DFT results

1. (010) B4P2AsSb surface (space group Cm, monoclinic), 8.4 Å thick film: HSE03 theoretical energy gap 1.0 eV
2. (100) orthorhombic lithium thioindate surface, 3.4 Å thick film: HISS theoretical energy gap 4.0 eV [expt.: bulk LiInS2 (orthorhombic wurtzite-type (beta-NaFeO2 type), Pna21): band gap = 3.72 eV (single crystal, 80 K, optical absorption edge)]
3. TiBa2Se4, slab cut parallel to the (100) plane, thickness: approx. 7 Å, indexing: ordered cell: HSE06 theoretical energy gap 0.4 eV
4. ReMo3WS10 (space group Cm, monoclinic): HISS theoretical energy gap 0.0 eV
5. (100) cadmium selenide surface (space group Pmmn, orthorhombic), 10.8 Å thick film: LDA theoretical energy gap 1.2 eV [expt.: bulk CdSe (wurtzite, P63mc): band gap = 1.75 eV (298 K)]
6. NbMnAs (space group P-62m): HSE12s (remark: not the ground state) theoretical energy gap 0.0 eV
7. (100) Zn3Be2SSe4 surface (space group I-4m2, tetragonal), 3.8 Å thick film: HSE06 theoretical energy gap 3.6 eV
8. (100) InCuPt2 surface (space group I4/mmm, tetragonal), 6.0 Å thick film: HSE12s theoretical energy gap 0.0 eV
9. TiSiSb (space group P4/nmm, tetragonal): HSE06 theoretical energy gap 0.0 eV
10. BiCoRbCl6 (space group P312, trigonal): HISS theoretical energy gap 5.0 eV
11. CrCaO3, slab cut parallel to the (001) plane, about 8 Å thick, with sulfur in place of the outermost oxygen: PBEsol theoretical energy gap 0.0 eV
12. Pt3SnS2Se6 (space group Pm, monoclinic), two-dimensional structure, 1 ML: HSE06+D3 theoretical energy gap 1.7 eV
13. In8Pt6Si (space group R-3, rhombohedral): LDA theoretical energy gap 0.0 eV
14. AlIrO4 (space group I41md, tetragonal): HSE06 theoretical energy gap 0.0 eV
15. (100) GaZnNb surface (space group P4/nmm, tetragonal), 9.2 Å thick film: HSE06 theoretical energy gap 0.0 eV
16. (100) Co3Fe surface (space group I4/mmm, tetragonal), 7.0 Å thick film: r2SCAN theoretical energy gap 0.0 eV
17. (10-10) magnesium sulfide surface (space group P63mc, hexagonal), 10.4 Å thick film: r2SCAN theoretical energy gap 0.9 eV
18. (110) L21 GaNi2Ti surface, 6.2 Å thick film: r2SCAN theoretical energy gap 0.0 eV
19. Bi2Ag2Ba (space group P21/m, monoclinic): SCAN+rVV10 theoretical energy gap 0.0 eV
20. NbW (space group P4/nmm), (001) surface, 19.4 Å film: HSE06 theoretical energy gap 0.0 eV
21. Ge5S2SeTe2 (space group Cm), (010) surface, 7.9 Å film: HISS theoretical energy gap 0.9 eV
22. FeCa3O4 (space group Pm-3m, cubic): AM05 theoretical energy gap 0.0 eV
23. InSbS3 (space group C2/m): LDA theoretical energy gap 1.0 eV
24. Cu2NaKRb2As2 (space group Pm, monoclinic): DD-r²SCANH theoretical energy gap 1.9 eV
25. Rh7In3 (space group C2/m), (110) surface, 7.7 Å film: HSE06 theoretical energy gap 0.0 eV
26. Sn2Al2La3 (space group Immm, orthorhombic): WC theoretical energy gap 0.0 eV
27. (10-10) Ni5Si surface (space group P-62m, hexagonal), 14.7 Å thick film: HSE06 theoretical energy gap 0.0 eV
28. η-Ti3N2: r2SCAN theoretical energy gap 0.0 eV
29. CrSb3S8 (space group R-3m, rhombohedral), two-dimensional structure, thickness of 2 layers: vdW-DF-C09 theoretical energy gap 0.0 eV
30. Zn2RuTi3 (space group P4/mmm, tetragonal): r2SCAN theoretical energy gap 0.0 eV
31. Cu2RhBa, slab cut parallel to the (11-20) plane, around 8 Å in thickness, indices relative to the ordered structure's axes, outermost Cu exchanged for Pd: HSE06 theoretical energy gap 0.0 eV
32. (101) Al5Rh4Ru surface (space group P4/mmm, tetragonal), 11.7 Å thick film: HSE06 theoretical energy gap 0.0 eV